DFT results

tetragonal Cu2HfSrSb4 (P4mm) by PET-MAD-S 1.6 (machine-learned potential) => second-order elastic constant C11 102.2 GPa, second-order elastic constant C12 51.99 GPa, second-order elastic constant C13 46.68 GPa, second-order elastic constant C33 70.79 GPa, second-order elastic constant C44 -19.01 GPa
monoclinic ordered MoTe0.75S1.25 (Cm), -1% equibiaxial strain in (100) by HSE06@PBE => computed Eg 0.9 eV
tetragonal VHf3CN3 (I4mm) by r2SCAN meta-GGA (remark: doubtful: it includes the strain energy of another functional's geometry) => formation energy from the elements -1.6 eV per atom
monoclinic Ni3PtGe2Si2 (Pm), -1.5% equibiaxial strain in (001) by PET-OMat-S (machine-learned potential) => volume per atom 14 A^3/atom
CO2 (P6422) by HSE06@PBE => computed Eg 8.7 eV
hexagonal ordered Ge0.5Si0.5O2 (P63), -1% equibiaxial strain in (0001) by MACE-MPA-0 (machine-learned potential) => volume per atom 17 A^3/atom
BiSbSe3 (R3m) by PET-OMat-S+D3(BJ) (machine-learned potential) => volume per atom 27 A^3/atom
orthorhombic TaMoCSn (Pmm2), in the GeMoCSn lattice by GGA-PBE => mean density of states in a window of roughly ±0.2 eV centred on EF 0.906 states/eV per atom, average vF 2.936 10⁵ m/s
WMo2CrN4 (P3m1) by PET-OMat-S (machine-learned potential) => K0 295 GPa
rhombohedral SnZnO3 (R32), under biaxial strain of -3.6% in the (0001) plane, other dimensions fixed by SevenNet-l3i5 (machine-learned potential) => strain-induced change in total energy 39.30 meV/atom, avg. in-plane stress (+ = tension) -15.97 GPa
orthorhombic Bi2Ga2Cd (Cmmm) by r2SCAN+rVV10 => mean density of states in a window of roughly ±0.2 eV centred on EF 0.462 states/eV per atom
hexagonal MoNbS2Se2 (P-6m2), +3% equibiaxial strain in (0001) by PBE+D3(BJ) => unit-cell parameter a 3.391 Å, lattice parameter c 12.08 Å, density 5.672 g/cm3, mean nearest-neighbour distance 2.518 Å, shortest S nearest-neighbour distance 2.486 Å, largest S–ligand distance in the first coordination shell 2.486 Å
Sn3C2Ge (P3m1) by PET-OMat-S (machine-learned potential) => volume per atom 21 A^3/atom
orthorhombic VTi2HfO8 (Cmmm), under biaxial strain of +1.6% in the (010) plane, other dimensions fixed by GGA-PBE (remark: doubtful: the average over energy may be far from the value at the Fermi level itself, and can even change the other way) => mean density of states in a window of roughly ±0.4 eV centred on EF 0.269 states/eV per atom, electron spin polarization in an energy window around EF 95.14 %
enargite-type Cu3PSe4, +1% equibiaxial strain in (100) by mBJ => computed minimum direct band gap 0.581 eV; vs observed: Cu3PSe4 (Pmn21): optical gap = 1.4 eV (at room temperature, by diffuse reflectance, on a powder)
orthorhombic ordered Sn0.5Si0.5O2 (Cmmm), +3% equibiaxial strain in (001) by HSE06@PBE => computed Eg 3.6 eV
trigonal GaLiOTe (P3m1) by SevenNet-l3i5 (machine-learned potential) => formation energy from the elements -0.9 eV per atom
W2MoSi6 (C222), +1% biaxial strain in the (001) plane by DFT-LDA => computed Eg 0.0 eV
hexagonal FeLaGe (P-62m) by GGA-PBEsol => mean density of states in a window of roughly ±0.2 eV centred on EF 0.935 states/eV per atom, electron spin polarization in an energy window around EF -27.98 %, maximum local spin moment 2.473 μ_B
LiCrRu2 (Fm-3m), -0.5% biaxial strain in the (001) plane by PET-MAD-S 1.6 (machine-learned potential) => lowest optical phonon frequency at Γ (imaginary shown as negative) 152.5 cm^-1
rhombohedral ordered In0.6Ga0.4Sb (R3m), under biaxial strain of -3% in the (0001) plane, other dimensions fixed by GGA-PBEsol => mean density of states in a window of roughly ±0.2 eV centred on EF 0.029 states/eV per atom, strain-induced change in total energy 21.43 meV/atom, avg. in-plane stress (+ = tension) -3.761 GPa
NbIr (P4/mmm) by revPBE => volume per atom 16 A^3/atom; vs observed: volume = 15.66 Å³/atom (diffraction)
monoclinic IrTi3Si4 (Pm), +1% equibiaxial strain in (001) by GGA-PBE => mean density of states in a window of roughly ±0.2 eV centred on EF 0.547 states/eV per atom, strain-induced change in total energy 2.052 meV/atom, avg. in-plane stress (+ = tension) 2.264 GPa
PbTiCSe (R3m) by DFT-LDA => computed Eg 0.4 eV